DFT results

According to PET-OMAD-S (machine-learned potential), Sn2Si5 (R3m) has an elastic constant C44 of 29.44 GPa.
At the PET-OMAD-S (machine-learned potential) level, As4SeS (P3m1) (remark: doubtful: it includes the strain energy of another functional's geometry) shows a ΔHf of -0.04 eV atom⁻¹.
At the PBE+U level, Bi2Cr2Mn2O9 (Pbam) shows a magnetic moment of 0.93 μ_B/atom.
At the GGA-PBEsol level, an atomically thin sheet of Mo2SSe3 (+1.6% uniaxial strain along the shortest lattice vector) shows a lattice constant a of 3.288 Å, a b-axis lattice constant of 5.580 Å, an average nearest-neighbor distance of 2.452 Å, a vertical height h between the lowest and highest atoms of 3.367 Å, a smallest first-neighbour distance of molybdenum of 2.384 Å and a maximum distance from Mo to its first-shell neighbors of 2.527 Å.
At the r²SCAN level, TaNbC (P3m1) ((0001) biaxial strain, ε = +1.5%) shows a calculated band gap of 0.00 eV.
According to DFT-LDA, Na2Hg (I4/mcm) has a D(E) averaged from about 0.2 eV below to about 0.2 eV above EF of 0.345 states/eV per atom.
At the r²SCAN level, Ru3Pt (Imm2) (+2.25% biaxial strain in the (001) plane, other dimensions held) shows a D(E) averaged from about 0.2 eV below to about 0.2 eV above EF of 1.143 states/eV per atom, a mean Fermi speed of 3.761 10⁵ m/s, an elastic strain energy of 31.35 meV atom⁻¹ and an average in-plane normal stress (+ tensile, − compressive) of 15.15 GPa.
At the MACE-MPA-0+D3(BJ) (machine-learned potential) level, Ba2OI2 (Cmmm) shows a Hill shear modulus of 9.52 GPa and a VRH Young's modulus of 24.46 GPa.
At the GGA-PBEsol level, a sheet of CuSnO2 (-0.75% biaxial strain in its plane) shows an elastic strain energy of 1.707 meV atom⁻¹ and an average in-plane stress (tensile positive) of -0.901 N/m.
At the GGA-PBEsol level, GaInB2N4 (P2/m) shows an average nearest-neighbor distance at the 6-coordinate B site of 2.492 Å.
According to GGA-PBEsol, zinc-blende SnGe (6 GPa) has a volume of 26.3 Å³/atom.
According to r²SCAN, rock-salt zirconium(III) nitride has a volume of 12.0 Å³/atom. Experimentally, it has a volume of 11.99 Å³/atom (diffraction).
At the PET-OMAD-S (machine-learned potential) level, Si5GeP8 (Pm) shows a volume of 19.8 Å³/atom.
At the MACE-MPA-0+D3(BJ) (machine-learned potential) level, Sb4Se3Te3 (Pm) shows a frequency of the lowest Γ-point optical mode (negative values denote imaginary frequencies) of 12.28 cm-1.
At the DFT-LDA level, InGa7P8 (P3m1) ((0001) biaxial strain, ε = +1%) shows a mh* (harmonic average over directions) of 0.331 m0, an elastic strain energy of 2.308 meV atom⁻¹ and an average in-plane normal stress (+ tensile, − compressive) of 1.915 GPa.
At the SevenNet-0 (machine-learned potential) level, GeCoSi (F-43m) shows a polycrystalline longitudinal sound velocity of 5.033 km/s, a polycrystalline shear wave velocity of 1.659 km/s and a Debye temperature (elastic) of 234.1 K.
According to r²SCAN+rVV10, AlTa2C3 (Cmcm) has a D(E) averaged from about 0.4 eV below to about 0.4 eV above EF of 0.177 states/eV per atom.
At the HSE level, TlAlPAs (P3m1) (lattice parameters set to InAlPAs values) shows a calculated Eg^dir of 0.508 eV.
At the GGA-PBEsol level, Zr2TiSiO8 (I-4) (remark: doubtful) shows a mh* (harmonic average over directions) of 2.463 m0.
At the DFT-LDA level, SiSe2 (silicon(IV) selenide) (P21/c) shows an energy relative to the Ibam phase of -18.06 meV atom⁻¹.
At the r²SCAN level, Se (P3121) (remark: doubtful: it relaxed to a cell whose proportions differ from the given one's by over 8%) shows a B0 of 14 GPa. In the lab, Se (P3121) shows a bulk modulus of 8.3 GPa (298 K).
According to optB88-vdW, WMo3S3Te5 (Cm) (+1.2% [010]/[001] shear strain) has a mh* (harmonic average over directions) of 1.960 m0.
According to WC, a sheet of VNbS4 (+2% uniaxial strain along a shortest lattice vector, other dimensions held) has a D(E) averaged from about 0.2 eV below to about 0.2 eV above EF of 0.539 states/eV per atom, a DOS spin polarization near EF of -34.05 % and a maximum site-projected spin moment of 0.910 Bohr magnetons.
At the GGA-PBE level, Au2InSnSb2 (R3m) (+0.75% uniaxial strain parallel to [0001]) shows a lattice constant a of 4.893 Å, a lattice parameter c of 22.83 Å, a crystallographic density Dx of 9.169 g/cm^3, an average nearest-neighbor distance of 2.897 Å, a smallest first-neighbour distance of tin of 2.871 Å and a maximum distance from Sn to its first-shell neighbors of 3.434 Å.